* orthorhombic LaInO3 (space group Pnma), on the r2SCAN structure: r²SCANh calculated bandgap 4.27 eV
* rhombohedral KIO3 (space group R3m): r²SCAN0 calculated bandgap 4.90 eV [measured: KIO3 (P1): optical gap = 4.02 eV (single crystal, 298 K, optical absorption edge)]
* magnetite (Fe3O4) (space group Fd-3m): r²SCAN+rVV10 calculated bandgap 0.00 eV
* orthorhombic perovskite HfO3Sr (space group Pnma), geometry: r2SCAN: HSE06 with spin-orbit coupling calculated bandgap 5.75 eV [measured: HfO3Sr (Pnma): band gap = 6.1 eV (film, spectroscopic ellipsometry)]
* OS6Sn2Sr2Zn (space group P-42_1m), geometry: r2SCAN: TASK calculated bandgap 3.19 eV [measured: band gap = 3.52 eV]
* orthorhombic Sb2Se3 (space group Pnma): vdW-DF-cx calculated bandgap 0.78 eV [measured: band gap = 1.2 eV (orthorhombic)]
* MnO3Ti-I: PBE0 calculated bandgap 4.47 eV
* cristobalite-like BO4P, geometry: r2SCAN: HSE06 with spin-orbit coupling calculated bandgap 9.51 eV
* szomolnokite (FeSO4·H2O) (space group C2/c): HSEsol calculated bandgap 4.12 eV
* IrS2 (space group Pnma), on the r2SCAN structure: LAK calculated bandgap 0.73 eV [measured: band gap = 0.9 eV (powder, 300 K, optical absorption)]
* AsK3Nb2Se11 (space group Cc): PBEsol calculated bandgap 1.09 eV
* monoclinic InO4Ta: HSE06+D3 calculated bandgap 5.45 eV
* Ce6S17Si4 (space group P-1), geometry: r2SCAN: CAM-B3LYP calculated bandgap 6.52 eV [measured: band gap = 2.56 eV (triclinic)]
* Ba2Cu3NaS5 (space group C2/m): PBE0 calculated bandgap 2.40 eV
* GdS3Sc (space group Pnma), geometry: r2SCAN: HSE06 calculated bandgap 2.80 eV [measured: band gap = 2.1 eV (optical band gap)]
* YSAG (Al3O12Sc2Y3): HSEsol calculated bandgap 6.13 eV [measured: band gap = 6.0 eV (garnet, 298 K)]
* AsSe3Tl3 (space group R3m): revPBE+D3 calculated bandgap 0.46 eV [measured: band gap = 1.3 eV]
* seligmannite AsCuPbS3, geometry: r2SCAN: HSE06 with spin-orbit coupling calculated bandgap 1.25 eV [measured: band gap = 1.33 eV (295 K)]
* tetragonal AuBr3Cs perovskite, r2SCAN+rVV10 optimized structure: PBE0 calculated bandgap 1.26 eV [measured: band gap = 1.6 eV]
* orthorhombic YFeO3 (space group Pnma): B3LYP calculated bandgap 3.54 eV [measured: band gap = 2.58 eV]
* BiO9SmW2 (space group Pnma): r²SCAN+D4 (remark: 4f levels left out) calculated bandgap 3.47 eV
* BiCdClO2 (space group P2_1/m): HSE06+D3 calculated bandgap 4.19 eV
* chalcopyrite MgP2Si, geometry: r2SCAN: G0W0@HSE06 calculated bandgap 2.49 eV [measured: band gap = 2.34 eV (chalcopyrite, UV-vis-NIR transmittance)]
* AsRb3S11Ta2 (space group Cc), r2SCAN+rVV10 optimized structure: mBJ calculated bandgap 2.48 eV [measured: optical gap = 2.21 eV (powder, electronic absorption spectroscopy)]
* wurtzite-derived N3PZn2: B3LYP calculated bandgap 4.36 eV [measured: band gap = 3.7 eV (powder, diffuse reflectance)]
* α-BeH2 (space group Ibam): r²SCAN calculated bandgap 6.01 eV
* PrLuSe3 (space group Cmcm), on the r2SCAN+rVV10 structure: r²SCAN0 (remark: 4f levels left out) calculated bandgap 1.96 eV [measured: optical gap = 1.56 eV (at an unstated temperature, by diffuse reflectance)]
* langasite-type Ca3Ga3O14Si2Ta: vdW-DF-cx calculated bandgap 4.07 eV
* rock salt BrLi (space group Fm-3m), geometry: r2SCAN: B3LYP calculated bandgap 6.66 eV [measured: band gap = 7.6 eV (rock salt, mostly low-temperature values)]
* BiEuO9W2 (space group Pnma), geometry: r2SCAN: LC-ωPBE calculated bandgap 7.89 eV
* B1 BaTe, r2SCAN+rVV10 optimized structure: QSGW calculated bandgap 3.49 eV
* HI3O9Sr (space group P2_1/c): r²SCAN+D4 calculated bandgap 3.66 eV